| crystal | symmetry | system | experiment | method | cell volume per atom [Å3/atom] |
|---|---|---|---|---|---|
| manganese dioxide | Pnnm, no. 58 | - | MnO2 (P42/mnm): volume = 9.30 Å³/atom (diffraction) | PBEsol | 9.0 |
| Pb2IrRhN2 | Pmmm | - | - | PBEsol | 18.3 |
| Nb2VRh | P4/mmm, no. 123 | (001) plane strained biaxially by +4.5% | - | r2SCAN | 16.5 |
| ZnAlSbSe | R3m, no. 160 | - | - | LDA | 25.1 |
| ScSCl | Pmmn, no. 59 | - | - | LDA | 21.6 |
| InGa2BAs2P2 | Cm, no. 8 | - | - | r2SCAN | 20.4 |
| ZnSiN2 | R3m | - | - | r2SCAN | 10.5 |
| TaVSi2Sb2 | P4mm, no. 99 | - | - | PBEsol | 16.9 |
| Ag2LuGaSe4 | I-4, no. 82 | - | - | PET-MAD-S 1.6 (machine-learned potential) | 26.9 |
| ZnGeN2 | R-3m | - | ZnGeN2 (Pna21): volume = 11.40 Å³/atom (diffraction) | r2SCAN | 9.5 |
| SnGeSi3 | R3m, no. 160 | - | - | HSEsol | 22.9 |
| Na3LuF6 | R3, no. 146 | - | - | PET-MAD-S 1.6+D3(BJ) (machine-learned potential) | 13.8 |
| MgCdTe2 | P-4m2 | - | - | r2SCAN | 34.5 |
| CdHgSeTe | Pmm2 | - | - | r²SCAN+D3(BJ)-ATM | 31.8 |
| TaIrGe | F-43m, no. 216 | - | - | r2SCAN | 17.9 |
| CsKPdO2 | C2/m | - | - | r2SCAN | 18.7 |